1. Ir2NbV in P4/mmm: r2SCAN magnetic moment 0.00 μB/atom
2. V3OF11 in P-1: r2SCAN+U+rVV10 magnetic moment 0.07 μB/atom
3. CoPt2Sc8 in C2/m: r2SCAN magnetic moment 0.01 μB/atom
4. tungsten pentafluoride in C2/c: r2SCAN+U+rVV10 magnetic moment 0.17 μB/atom
5. IrSbTi6 in Pm-3: r2SCAN magnetic moment 0.00 μB/atom
6. Al2Hf3Ti3 in Pmmm: r2SCAN magnetic moment 0.00 μB/atom
7. Cl6H2Ru in C2/c: r2SCAN+rVV10 magnetic moment 0.22 μB/atom
8. Au2EuLa in P21/m: r2SCAN magnetic moment 0.00 μB/atom
9. CeMn2O5Ra in P4/mmm: r2SCAN+U magnetic moment 0.08 μB/atom
10. Ir2Pt3Ti4 in C2/m: r2SCAN magnetic moment 0.15 μB/atom
11. EuOsSi in P4/nmm: r2SCAN magnetic moment 2.36 μB/atom
12. CrSnTe3 in P21/m: r2SCAN+rVV10 magnetic moment 0.60 μB/atom
13. MnSbZn in P21/m: r2SCAN magnetic moment 0.00 μB/atom
14. AsCrNi in P-62m: r2SCAN magnetic moment 1.05 μB/atom [measured: saturation moment per atom = 0.3713 μB (powder, 4.2 K, SQUID magnetometry)]
15. CsTl2PuI6 in R3: r2SCAN+U magnetic moment 0.50 μB/atom
16. AlPd12V3 in P4/mmm: r2SCAN magnetic moment 0.00 μB/atom
17. C4CaFe3O12 in R3: r2SCAN+U magnetic moment 0.00 μB/atom
18. AlCuHf in Amm2: r2SCAN magnetic moment 0.29 μB/atom
19. Fr2PuBr6 in Fm-3m: r2SCAN+rVV10 magnetic moment 0.00 μB/atom
20. MgO6PuRh in P-31c: r2SCAN magnetic moment 0.00 μB/atom
21. LaMn3Si2 in C2/m: r2SCAN magnetic moment 0.00 μB/atom
22. F5Li5NiO in P4/mmm: r2SCAN+U magnetic moment 0.00 μB/atom
23. K2MoO8PYb in Ibca: r2SCAN magnetic moment 0.08 μB/atom
24. BiI6TlV in P312: r2SCAN+U+rVV10 magnetic moment 0.00 μB/atom
25. GaSe4Ta4Te4 in F-43m: r2SCAN+rVV10 magnetic moment 0.07 μB/atom
26. Ba2NbO6V in I4/mmm: r2SCAN+U magnetic moment 0.00 μB/atom
27. C7H4CuN4O3 in P-1: r2SCAN+rVV10 magnetic moment 0.05 μB/atom
28. Mn5Se8 in F-43m: r2SCAN magnetic moment 1.46 μB/atom
29. Ba2InRh4Sb3 in P-4m2: r2SCAN magnetic moment 0.00 μB/atom
30. Cl6KLaPu in P-31c: r2SCAN+rVV10 magnetic moment 0.67 μB/atom
31. yttrium manganite in P63cm: r2SCAN+U magnetic moment 0.27 μB/atom [measured: YMnO3 (hexagonal, P63cm): saturation moment per atom = 0.04 μB (in a saturating field, average per Mn over oxygen-deficient strained film on Al2O3 with coexisting ferromagnetic and antiferromagnetic regions, SQUID magnetometry)]
32. TlCu2TcCl8 in P-1: r2SCAN+rVV10 magnetic moment 0.00 μB/atom